Computed values

* LaRu in P63/mmc, neutral O interstitial, 32-atom cell: r2SCAN (remark: doubtful) density of states within about 0.4 eV of the Fermi level 0.509 states/eV per atom
* Mg2AgInSe4 in I-42m: PBEsol elastic constant C13 44.06 GPa, elastic constant C33 58.07 GPa, elastic constant C44 20.28 GPa, Poisson's ratio (Hill average) 0.370
* Pb2Lu in I4/mmm, no. 139: PET-MAD-S 1.6 (machine-learned potential) (remark: doubtful: it relaxed to a cell whose proportions differ from the given one's by over 8%) formation energy -0.21 eV per atom
* Ga4Ti2La in I4/mmm, no. 139, (101)-oriented surface, 12.7 Å thick film: r2SCAN calculated band gap 0.00 eV
* SnCu8 in I4/mmm, no. 139, (110)-oriented surface, 11.0 Å thick film: HSE06 density of states within about 0.2 eV of the Fermi level 0.249 states/eV per atom
* Sr2FeTaO6 in Fm-3m, N substituting for O, 1 in 24: HSE06 (remark: not the ground state) calculated widest gap near the Fermi level 1.790 eV, calculated gap between filled and empty levels 1.790 eV, net spin moment of the cell 19 μB, largest spin moment on one atom 4.185 μB; vs measured: Sr2FeTaO6 (alloy, Pnma): band gap 2.08 eV (nanostructure, diffuse reflectance)
* MnNiZnCd5 in Amm2: PBEsol magnetic moment 0.43 μB per atom
* Ag2CaTeSe4 in Imma, no. 74: r2SCAN lattice constant a 8.059 Å, lattice constant b 8.169 Å, lattice constant c 11.62 Å, density 6.074 g/cm³, mean distance to the nearest neighbour 2.847 Å, shortest distance between two atoms 2.823 Å
* Ni4Co in I4/m, no. 87, (001)-oriented surface, 3.5 Å thick film: EAM (force field) surface energy 1.95 J/m²
* blue gold (In2Au), (311)-oriented surface, 9.9 Å thick film: MGGAC density of states within about 0.2 eV of the Fermi level 0.437 states/eV per atom
* SrLiP in P-6m2, no. 187, (11-20)-oriented surface, 4.2 Å thick film: r2SCAN surface energy 0.66 J/m²
* SnPt6Ti in P4/mmm, no. 123, neutral Ti-on-Sn antisite defect (Ti_Sn), 32 atoms per supercell, pure elements as reference: PET-OMat-S (machine-learned potential) formation energy -1.75 eV
* MoWS4, neutral S-on-W antisite defect (S_W) in a sheet, supercell size: 24 atoms: HSE06 height between the outermost atoms 3.134 Å, mean outward shift of the defect site's first shell of neighbours 0.045 Å, largest shift of a host atom 0.095 Å
* CaMgIn in P4/nmm, (100) surface, 13.3 Å film: LDA work function 3.43 eV
* Ir2ThGe2 in P4/nmm, no. 129, neutral Ir-site vacancy (V_Ir) (5-fold site), supercell size: 40 atoms: r2SCAN mean outward shift of the defect site's first shell of neighbours -0.077 Å, largest shift of a host atom 0.155 Å
* Y5Sn3 in P63/mcm, Lu substituting for Y (15-fold site), 1 in 20: BEEF-vdW density of states within about 0.4 eV of the Fermi level 0.693 states/eV per atom